First-principles data

Crystal & Symmetry & Functional & Average volume per atom [Å³ per atom] & measured \\
\hline
Ti6O & P-31m & DFT (PBEsol) & 14.8 & volume 15.43 Å³/atom (diffraction) \\
Ag$_2$SiS$_3$ & C2/c, monoclinic & DFT (PBEsol) & 20.8 & - \\